First-principles data

At the r2SCAN level, P substituting for O in AgAlO2 (P63/mmc) (1 in 16) shows an average of the 4 shortest interatomic distances from the doping site of 2.487 Å and a change in average atomic volume of 6.142 %.
According to r2SCAN, a Ga atom occupying an In lattice site in Mg6RhIn2 (P31m) (1 out of 12) has an a of 8.094 Å, a lattice constant c of 3.256 Å, an average of the 11 shortest interatomic distances from the doping site of 3.039 Å and a change in average atomic volume of -0.815 %.
According to r2SCAN, Na3As-type trisodium phosphide has a mean atomic volume of 23 Å3/atom. When Na3P (P63/mmc) is measured, the volume is 23.32 Å³/atom (165 K, diffraction).
At the MS0 level, CsRb2TaS2Se2 (Fmm2) shows a m_e* of 1.14 m_e.
At the PET-OMat-S (machine-learned potential) level, the neutral N interstitial in YCo3 (C2/m) (36-atom host supercell, Y-rich regime) shows an energy of formation of -0.2 eV.
At the r2SCAN level, a (100)-oriented surface of CsZnInP2 (C2/m) (film thickness 13.3 Å) shows a valence band maximum below the vacuum level of 3.7 eV.
According to PBEsol, the (101) surface of Ti2VGe2 (P4/mbm) (10.8 Å film) has a DOS near E_F (about ±0.2 eV) of 0.773 states/eV per atom.
At the rVV10 level, a Se atom occupying a S lattice site (site 3 of 5) in ZrTi4S10 (P-3m1) (1 out of 30) (remark: doubtful: the average over energy may be far from the value at the Fermi level itself, and can even change the other way) shows a DOS near E_F (about ±0.4 eV) of 0.255 states/eV per atom.